Simulation summary

PET-OMat-S (machine-learned potential) predicts that Cs2KAsI6 in Fm-3m has a mean atomic volume of 50 Å3/atom.

SevenNet-l3i5+D3(BJ) (machine-learned potential) predicts that lithium carbonate (Li$_2$CO$_3$) in C2/m, #12 has a mean atomic volume of 9 Å3/atom. As measured, Li2CO3 (C2/c) has a volume of 9.74 Å³/atom (diffraction).

GW (G0W0 from PBEsol) gives 1T-tin diselenide in P$\bar{3}$m1, #164 (-2.25% uniaxial deformation along [1$\bar{1}$00], cell otherwise fixed) a theoretical E$_{gap}$ of 0.6 eV. In experiments on SnSe2 (P-3m1), the band gap is 1.03 eV (n-type).

PET-MAD-S 1.6 (machine-learned potential) gives Ti3Al in P63/mmc (+3.6% shear strain between [0001] and [1-100]) a lowest ω$_{opt}$(Γ) (< 0 if imaginary) of 136.8 cm-1.

DFT (PBEsol) gives ThOSe in P4/nmm a lowest ω$_{opt}$(Γ) (< 0 if imaginary) of 91.17 cm-1.

SevenNet-l3i5 (machine-learned potential) predicts that Au$_3$Cu$_5$O$_4$ in C2, #5 has a bulk modulus of 89 GPa.

PBE+U gives Mg$_2$V$_2$Nb$_2$O$_9$ in P$\bar{3}$c1, #165 a mean atomic volume of 11 Å3/atom.

DFT (PBEsol) gives InGa2As3 in I-4m2 (+2.4% biaxial strain in the (001) plane) a relative change in the (001) interplanar spacing of -2.451 %.

r2SCAN meta-GGA gives In$_2$Al$_2$PAs$_3$ in R3m, #160 a near-Fermi-level density of states (DOS, window half-width ≈ 0.2 eV) of 0.423 states/eV per atom.

HSEsol gives CdSiP2 in I-42d (on the lattice of CdSiAs2) a theoretical E$_{gap}$ of 1.9 eV. In the lab, unstrained CdSiP2 (I-42d) shows a band gap of 2.1 eV (single crystal).

HSE06 hybrid DFT gives strontium chloride (SrCl$_2$) in Pnnm, #58 a theoretical E$_{gap}$ of 6.8 eV. In experiments on SrCl2 (Fm-3m), the band gap is 7.5 eV (Cl K and L2).

r2SCAN+D3(BJ) gives K$_4$SnS$_4$ in P$\bar{4}$3m, #215 (+1.5% (001) biaxial strain, out-of-plane dimension fixed) a theoretical smallest direct gap of 2.247 eV.

DFT (PBEsol) predicts that matlockite-type BaFI in P4/nmm (remark: without LO-TO splitting) has a top zone-centre optical mode of 244 cm-1.

MACE-MPA-0 (machine-learned potential) gives Mg2CdZn3S6 in P3m1 a C$_{44}$ of 19.84 GPa.

PBE+D3(BJ) gives GaVS$_2$Se$_2$ in Pm, #6 a mean atomic volume of 19 Å3/atom.

mBJ gives scandium tantalate (ScTaO$_4$) in P2$_1$, #4 (remark: doubtful) a conduction-band effective mass of 2.51 m0.

DFT (PBEsol) gives IrPt$_7$Ge$_2$Si$_6$ in Pm, #6 a near-Fermi-level density of states (DOS, window half-width ≈ 0.4 eV) of 0.255 states/eV per atom.

CHGNet 0.3.0 (machine-learned potential) predicts that Fe$_2$CoPd in P4/mmm, #123 (-0.5% biaxial strain parallel to (001)) has a mean atomic volume of 13 Å3/atom.

DFT (PBE) predicts that WTiV$_2$O$_8$ in C2/m, #12 has a heat of formation of -2.4 eV/atom.

DFT (PBEsol) predicts that In$_5$GaPAs$_5$ in Cm, #8 has a heat of formation of -0.2 eV/atom.

HSE06@PBE gives Pb$_2$ZrHfO$_6$ in R3m, #160 (+1.6% uniaxial strain parallel to [0001]) a theoretical E$_{gap}$ of 4.1 eV.

rev-vdW-DF2 predicts that WMoSe$_4$ in P$\bar{3}$m1, #164 has a crystallographic density D$_x$ of 8.010 g/cc, an average nearest-neighbor distance ⟨d$_{NN}$⟩ of 2.543 angstrom, an a-axis lattice constant of 3.303 angstrom, a lattice constant c of 26.14 angstrom and an average distance from the Se site to its 3 nearest neighbors of 2.543 angstrom.

DFT (PBEsol) gives CaMgAgN in F$\bar{4}$3m, #216 a lowest ω$_{opt}$(Γ) (< 0 if imaginary) of -209.2 cm-1.

SCAN predicts that hafnium oxide (HfO$_2$) in Pca2$_1$, #29 (remark: doubtful: it includes the strain energy of another functional's geometry) has an energy relative to the Pbca phase of 11.32 meV atom⁻¹.

rev-vdW-DF2 gives MgSnZn$_2$O$_4$ in P$\bar{4}$2m, #111 (at 12 gigapascals) (remark: doubtful) a harmonic mean of the directional hole effective masses of 1.696 m0.

DFT (PBE) predicts that HfTiN2 in P4/mmm has a near-Fermi-level density of states (DOS, window half-width ≈ 0.2 eV) of 0.421 states/eV per atom and a mean Fermi velocity ⟨v$_F$⟩ of 7.173 10⁵ m/s.

r2SCAN meta-GGA gives sodium (Na) in I4/mmm, #139 a C$_{44}$ of 5.56 GPa.

DFT (PBEsol) predicts that Hf$_3$Mo$_2$N$_5$ in R$\bar{3}$m, #166 has a near-Fermi-level density of states (DOS, window half-width ≈ 0.2 eV) of 0.431 states/eV per atom.

DFT-LDA predicts that Ti2CN in R-3m (+1.5% biaxial strain in the (0001) plane) has a relative change in the (0001) interplanar spacing of -0.885 %.

PET-OMat-S (machine-learned potential) predicts that Nb$_3$W$_2$Mo$_2$ in Fmm2, #42 has a G$_{VRH}$ of 74.41 GPa, a VRH Young's modulus of 200.6 GPa, a ν$_{VRH}$ of 0.348, a speed of sound (longitudinal, polycrystalline) of 5.210 km s⁻¹, a S-wave velocity of the polycrystalline material of 2.516 km s⁻¹ and a Debye characteristic temperature from elastic data of 328.0 K.

DFT (PBE) gives Li$_2$TaAsO$_6$ in R3, #146 a crystallographic density D$_x$ of 6.183 g/cc, an average nearest-neighbor distance ⟨d$_{NN}$⟩ of 1.896 angstrom, an a-axis lattice constant of 5.058 angstrom, a lattice constant c of 13.30 angstrom and an average distance from the As site to its 6 nearest neighbors of 1.858 angstrom.

HSE06@PBE gives SnSiO$_4$ in Cc, #9 (+5.4% [010]/[001] shear strain) a theoretical E$_{gap}$ of 4.8 eV.